DFT results

At the PBE+D3 level, CdI2-type GeI$_{2}$ (space group #164) shows an E$_{f}$ of -0.3 eV/atom. Experimentally, GeI2 (P-3m1) has a formation enthalpy of -77.83 kJ/mol (powder, 298 K, solution calorimetry).

According to BEEF-vdW, spinel Er$_{2}$CdS$_{4}$ has an E$_{f}$ of -1.7 eV/atom.

According to BEEF-vdW, orthorhombic KH$_{3}$Se$_{2}$O$_{6}$ (space group #60) has an E$_{f}$ of -1.0 eV/atom. In the lab, KH3Se2O6 (Pbcn) shows a formation enthalpy of -1329.1 kJ/mol (polycrystal, 298.15 K, solution calorimetry).

At the r2SCAN+D3 level, Ni3V2O8 (space group Cmce) shows an E$_{f}$ of -2.0 eV/atom.

At the HSEsol level, mohite (Cu$_{2}$SnS$_{3}$) shows an E$_{f}$ of -0.5 eV/atom. As measured, it has a formation enthalpy of -264 kJ/mol (from its formation enthalpy from sulphides).

According to BEEF-vdW, Rb2Cu2TiS4 (space group P42/mcm) has an E$_{f}$ of -1.1 eV/atom.

According to AM05, δ-TiH$_{2}$ has an E$_{f}$ of -0.5 eV/atom. Experiment gives it a formation enthalpy of -144.4 kJ/mol (powder, experimental value quoted from a compilation).

At the RPBE level, monoclinic Pr$_{2}$Te$_{4}$O$_{11}$ (space group #15) shows an E$_{f}$ of -1.6 eV/atom.

At the r2SCAN+D4 level, monoclinic InSb$_{2}$Se$_{4}$Br (space group #12) shows an E$_{f}$ of -0.5 eV/atom.

According to vdW-DF2, B2 LaAg has an E$_{f}$ of -0.4 eV/atom.

According to revPBE, hexagonal CsMnBr$_{3}$ (space group #194) has an E$_{f}$ of -1.3 eV/atom.

According to LAK, cubic perovskite SrTiO$_{3}$ has an E$_{f}$ of -3.5 eV/atom. Experimentally, it has a formation enthalpy of -1672.4 kJ/mol (298 K).

At the LAK level, half-Heusler HfNiSn (space group F-43m) shows an E$_{f}$ of -0.5 eV/atom.

At the HSEsol level, KVO3 (space group Pbcm) shows an E$_{f}$ of -2.4 eV/atom. Measurements on KVO3 (Pbcm) find a formation enthalpy of -1170 kJ/mol (orthorhombic).

At the r²SCAN level, monoclinic Cs$_{2}$CO$_{3}$ (space group #14) shows an E$_{f}$ of -1.9 eV/atom. In experiments on Cs2CO3 (P21/c), the formation enthalpy is -1139.7 kJ/mol (298 K).

According to vdW-DF2, Sr2CaWO6 (space group P21/c) has an E$_{f}$ of -3.2 eV/atom.